Simulation summary

MS2 run on monoclinic Na₃BN₂ [P2₁/c], boron-site mercury (Hg(B)), on 1 of 4 sublattice sites finished: theoretical HOMO-LUMO gap = 0.715 eV
r²SCAN run on altaite (PbTe), (001) facet, thickness t = 16.1 Å finished: theoretical band gap E_g = 1.17 eV [measured: bulk PbTe (cubic, Fm-3m): band gap 0.31 eV (298 K)]
PBE run on ZnS, (101̄0) slab, ~13 Å thick, outermost S replaced by Se finished: theoretical min. direct gap = 1.723 eV
PBEsol run on trigonal LiSbTe₂(101̄0) surface [P3̄m1], thickness t = 11.1 Å finished: average nearest-neighbor distance = 2.894 Å, distance between the top and bottom atomic planes of the slab = 9.794 Å, shortest nearest-neighbor distance = 2.843 Å
PBE run on orthorhombic WHfO₄(010) surface [Cmmm], thickness t = 6.9 Å finished: work function Φ = 3.70 eV
PBE run on merenskyite (PdTe₂), (112̄0) facet, thickness t = 6.1 Å finished: work function Φ = 4.41 eV
PBEsol run on wurtzite AlAs(101̄0) surface [P6₃mc], thickness t = 10.4 Å finished: surface formation energy = 0.71 J m-2
r²SCAN run on trigonal In₆PAs₃Sb₂ [P3m1], neutral arsenic-on-indium antisite (As(In)) (site 1 of 6), pure-element reservoirs, 36-atom supercell finished: E_f = 0.66 eV
PBE0@PBE run on CuPt-ordered GaP₀.₅As₀.₅(112̄0) surface [R3m], thickness t = 7.8 Å finished: EA = 3.49 eV
EAM (force field) run on rhombohedral AlCu₂Ag₂ [R3m] finished: minimum optical phonon frequency ω_min at the Γ point (imaginary modes negative) = 50.25 1/cm
PET-OMAD-S (machine-learned potential) run on SiGe [Fm-3m] finished: Hill-averaged shear modulus G_H = 39.01 GPa, E_Hill = 102.1 GPa, elastic stiffness constant C11 = 201.9 GPa, elastic stiffness constant C12 = 32.10 GPa, elastic stiffness constant C44 = 21.77 GPa, ν (Hill average) = 0.308
PBEsol run on CdHgTe2 [Pmc21], (110) surface, 11.9 Å film finished: EA = 4.30 eV
PBEsol run on SiGe5N8 [R-3m], neutral N vacancy (next to 3 Ge and 1 Si), 28-atom cell finished: average outward relaxation of the first-neighbor shell around the defect = -0.005 Å, maximum displacement of a host atom from its unrelaxed position = 0.162 Å
LDA run on tetragonal Mo₄Ta [I4/m] finished: DOS near E_F (about ±0.4 eV) = 0.515 states/eV per atom
PBEsol run on triclinic Hg₃Cd₃Se₂Te₄ [P1], neutral selenium-site vacancy (V(Se)) (site 1 of 2), periodic cell with 24 atoms finished: average outward relaxation of the first-neighbor shell around the defect = -0.044 Å, maximum displacement of a host atom from its unrelaxed position = 1.557 Å
PBE run on trigonal Al₃PAs₂(112̄0) surface [P3m1], thickness t = 4.0 Å finished: average nearest-neighbor distance = 2.363 Å, distance between the top and bottom atomic planes of the slab = 2.545 Å, shortest nearest-neighbor distance = 2.304 Å
PBE run on rhombohedral ordered PbS₀.₈Te₀.₂(112̄0) surface [R3̄m], thickness t = 4.3 Å finished: EA = 3.13 eV
TPSS run on orthorhombic Al₄NiCo₂Ir [Pmmm], cobalt-site copper (Cu(Co)) (site 1 of 2), doped with 25% copper finished: DOS near E_F (about ±0.4 eV) = 0.424 states/eV per atom, spin polarisation near the Fermi level = 3.01 %, total magnetization of the cell = 0.839 μB, maximum atom-resolved spin moment = 0.369 μB
PBEsol run on orthorhombic ordered PdSi₀.₅Ge₀.₅ [Pmc2₁], silicon-site aluminum (Al(Si)), on 1 of 8 sublattice sites finished: DOS near E_F (about ±0.4 eV) = 0.263 states/eV per atom
RPBE run on TeS3 [Im-3m] (remark: doubtful) finished: average electron speed at the Fermi level = 11.02 10⁵ m/s
PBEsol run on ScVSiGe [Pmc21], (010) surface, 5.1 Å film finished: DOS near E_F (about ±0.2 eV) = 1.204 states/eV per atom
PBE+D3 run on α-quartz SiO2 [P3121], (0001) surface, 9.2 Å film finished: EA = 4.74 eV [measured: SiO2 (amorphous): electron affinity 0.9 eV (300 K, approximate)]
PET-OMAD-S (machine-learned potential) run on monoclinic SnHfS₄ [P2₁] finished: formation energy from the elements = -0.88 eV/atom
PET-OMAD-S (machine-learned potential) run on CdZn4S5 [I-4m2] (remark: without LO-TO splitting) finished: ω_max(Γ) = 328 1/cm
HSEsol run on MgZn2S3 [R3m], (11-20) surface, 5.8 Å film finished: ionization potential = 6.93 eV
LDA run on Pb2SSe [P4mm], (110) surface, 12.3 Å film finished: theoretical min. direct gap = 1.071 eV [measured: bulk PbS0.5Se0.5 (alloy, Fm-3m): band gap 0.33 eV (300 K)]
MACE-MPA-0+D3(BJ) (machine-learned potential) run on orthorhombic Sb₂SeS₂ [Pnma] finished: bulk elastic modulus = 30 GPa
LDA run on PbSnSe2Te [R3m] finished: DOS near E_F (about ±0.2 eV) = 0.352 states/eV per atom
PBE run on cubic perovskite TiBaO₃ finished: volume = 13.1 Å³/atom [measured: volume 12.89 Å³/atom (diffraction)]
revPBE run on HfTa2C3 [P-3m1] (remark: doubtful: it includes the strain energy of another functional's geometry) finished: formation energy from the elements = -0.81 eV/atom
PBEsol run on periclase (MgO), (001) facet, thickness t = 8.4 Å finished: theoretical min. direct gap = 3.633 eV [measured: bulk MgO (Fm-3m): band gap 7.7 eV (approximate)]
MACE-MPA-0 (machine-learned potential) run on trigonal MoHfC [P3m1] finished: minimum optical phonon frequency ω_min at the Γ point (imaginary modes negative) = 112.5 1/cm